Simulation summary

Formula, Symmetry, System, Theory, Remark, Result, observed
NaLiC2, Imm2, +3% biaxial strain in the (010) plane, r²SCAN+D3(BJ), -, volume 15 Å³/atom, -
La2 O6 Sc1 Y1, P2_1/c, -, DFT-PBE, -, mean electron effective mass 1.53 m_e, -
Pt2CuAl, P4/mmm, "+3.6% uniaxial strain along [001], other dimensions held", EAM (force field), doubtful: it relaxed to a cell whose proportions differ from the given one's by over 8%, lowest optical phonon at the zone centre (negative if imaginary) 85.67 cm⁻¹, -
cubic titanium(II) hydride, -, -, DFT (r2SCAN), -, volume 7 Å³/atom, volume 7.25 Å³/atom (diffraction)
Co3 Ge1 Si2 Ti3, P-62m, -, SCAN, doubtful: it includes the strain energy of another functional's geometry, formation energy -0.7 eV/atom, -
Ba2OTe, P3m1, -, PBEsol+D3, doubtful, hole mass (harmonic mean over directions) 0.999 m_e, -
Co4HfTaSi4, Cmmm, -, DFT (r2SCAN), -, density of states within about 0.2 eV of the Fermi level 0.421 states/eV per atom, -
Ge1 Rb4 S4, P-43m, under biaxial strain of -4.5% in the (001) plane, revTPSS, -, calculated band gap 2.8 eV, -
Al2 Ni1 Pt1, P2_1, under biaxial strain of +0.8% in the (010) plane, SCAN, -, calculated band gap 0.0 eV, -
ordered HgS0.25Se0.25Te0.5, P3m1, -, DFT-PBEsol, doubtful: it includes the strain energy of another functional's geometry, formation energy -0.2 eV/atom, -
Hf3 Ni1 Si4, Pm, under biaxial strain of +2.25% in the (010) plane, DFT-PBEsol, -, "density of states within about 0.2 eV of the Fermi level 0.515 states/eV per atom; energy relative to the unstrained cell 9.084 meV/atom; mean in-plane stress, positive in tension 3.667 GPa", -
zinc blende aluminium arsenide, F-43m, under biaxial strain of -0.75% in the (001) plane, PBE+D3(BJ), -, volume 23 Å³/atom, unstrained AlAs (F-43m): volume 22.67 Å³/atom (diffraction)
Ag1 O3 Te1 Tl1, Iba2, shear strain of +3.38% between the [100] and [010] directions, rev-vdW-DF2, -, mean electron effective mass 0.58 m_e, -
NaPF4, R-3m, -, PET-MAD-S 1.6+D3(BJ) (machine-learned potential), -, elastic constant C11 64.15 GPa; elastic constant C12 104.5 GPa; elastic constant C13 44.51 GPa; elastic constant C33 83.75 GPa; elastic constant C44 31.89 GPa, -
Bi1 Sb1 Sn1 Te4, -, "2D form, strained +1.5% along both in-plane axes", PET-OMAD-S (machine-learned potential), -, "energy relative to the unstrained cell 2.314 meV/atom; mean in-plane stress, positive in tension 1.057 N/m", -
Sr2NBr (strontium nitride bromide), R-3m, -, DFT-PBE, -, lowest optical phonon at the zone centre (negative if imaginary) 73.18 cm⁻¹; mean electronic relative permittivity 4.985; long-wavelength refractive index (mean over directions) 2.233, -